Calculated properties

| compound | space group | case | functional | remark | result | experiment |
|---|---|---|---|---|---|---|
| Ni1 O3 Sr1 | No. 186 | -0.75% biaxial strain in the (11-20) plane | PBEsol+DMFT | - | largest lasting moment of a d shell in the paramagnet 0.014 μB; largest instantaneous moment of a d shell 1.176 μB | - |
| Cu2 Na1 S4 V1 | No. 111 | - | DFT-LDA | - | hole mass (harmonic mean over directions) 0.794 m_e | - |
| ordered WSe1.5Te0.5 | No. 160 | - | HISS | - | computed smallest direct gap 1.357 eV | - |
| Al1 As2 B4 Sb3 | No. 160 | - | PET-MAD-S 1.6 (machine-learned potential) | - | formation energy 0.2 eV/atom | - |
| Co1 O4 Pt1 Zn1 | No. 74 | - | GGA-PBEsol | - | density of states within about 0.4 eV of the Fermi level 0.547 states/eV per atom; largest spin moment on one atom 2.487 μB | - |
| CsPbF3 | R3c | - | HSE06@PBE | - | computed band gap 4.6 eV | - |
| Ag1 F6 Pt1 Rb1 | No. 149 | - | WC | doubtful | electron effective mass 5.05 m_e | - |
| SiI3 | R-3 | - | vdW-DF2 | - | volume 44 Å³/atom | volume = 40.90 Å³/atom (173 K, diffraction) |
| Au2 Co7 | No. 162 | on the lattice of Pd7Au2 | HSE | - | magnetic moment 1.7 μB/atom | - |
| Cr5 Ta1 | No. 65 | - | GGA-PBEsol | - | formation energy 0.1 eV/atom | - |
| ordered MgYRh2Sn0.5Si1.5 | No. 12 | - | HISS | - | computed band gap 0.0 eV | - |
| Mo1 O8 W1 Zr1 | No. 8 | - | GGA-PBEsol | - | lattice constant a 9.714 Å; lattice constant b 6.001 Å; lattice constant c 6.318 Å; density 4.557 g/cm³; mean distance to the nearest neighbour 1.803 Å; β of the conventional cell 99.09 ° | - |
| SiN2 | Pa-3 | +2.4% biaxial strain in the (001) plane, other dimensions held | GGA-PBEsol | doubtful | hole mass (harmonic mean over directions) 0.709 m_e | - |
| ordered Cd0.875Hg0.125S0.875Se0.125 | No. 160 | - | GGA-PBEsol | - | volume 25 Å³/atom | - |
| Ge1 Se3 Sn2 | No. 12 | Immm order | r²SCAN | - | lattice constant a 7.211 Å; lattice constant b 12.51 Å; lattice constant c 4.151 Å; density 5.932 g/cm³; mean distance to the nearest neighbour 2.899 Å | - |
| RuRhCo | Pmm2 | - | GGA-PBEsol | - | volume 13 Å³/atom | - |
| Nb3Te2 | I4/mmm | -0.75% uniaxial strain along [110] | rev-vdW-DF2 | - | computed band gap 0.0 eV | - |
| Cu2CdGeSe2Te2 | P1 | P1 order with 67% unlike pairs | r²SCAN | - | volume 26 Å³/atom | - |
| Cd4 Hg1 Te6 Zn1 | No. 156 | +3% uniaxial strain along [0001] | r²SCAN | - | volume 35 Å³/atom | - |
| Au2 In1 Ti1 | No. 123 | - | r²SCAN | - | lowest optical phonon at the zone centre (negative if imaginary) 59.02 cm⁻¹ | - |
| Al1 Co4 Fe2 Si1 | No. 129 | - | SevenNet-l3i5 (machine-learned potential) | - | volume 11 Å³/atom | - |
| Al2 As2 Ga1 P1 | No. 44 | - | rev-vdW-DF2 | doubtful | electron effective mass 0.21 m_e | - |
| Ca1 Cu2 S4 Ti1 | No. 23 | at 3 GPa | TASK | - | computed band gap 0.0 eV | - |
| Sc6Zn5Si | Cmmm | - | PET-MAD-S 1.6 (machine-learned potential) | - | volume 18 Å³/atom | - |
| Bi1 Ge1 Sc1 Te4 | - | ultrathin sheet, +3% biaxial strain in its plane | r²SCAN | - | hole mass (harmonic mean over directions) 0.654 m_e; energy relative to the unstrained cell 12.90 meV/atom; mean in-plane stress, positive in tension 3.005 N/m | - |
| Co4 Eu1 P3 | No. 123 | on the lattice of EuCu4P3 | r²SCAN | - | magnetic moment 1.1 μB/atom | - |
| Pd1 Pt3 Se8 | No. 166 | - | rMS-RPBEl | doubtful: it includes the strain energy of another functional's geometry | formation energy -0.3 eV/atom | - |
| F5 Mn1 Tl2 | No. 123 | - | LDA+U | - | largest spin moment on one atom 3.731 μB | - |
| Au3 In2 Ni2 Pd2 | No. 1 | P1 order | SG4 | doubtful: it includes the strain energy of another functional's geometry | energy relative to the Cm order -8.586 meV/atom | - |
| Ca2 Hf1 S4 | No. 55 | - | DFT-LDA | - | electron effective mass 0.53 m_e | - |
| Mo1 O3 Zn1 | No. 161 | - | GGA-PBEsol | - | lowest optical phonon at the zone centre (negative if imaginary) 24.77 cm⁻¹ | - |
| Co1 Mg1 Ru1 Zr1 | No. 216 | on the lattice of ZrRuCoAl | HSE | doubtful: the cells may be in different spin or electronic states, so their differences needn't come from the stated change | density of states within about 0.2 eV of the Fermi level 0.741 states/eV per atom | - |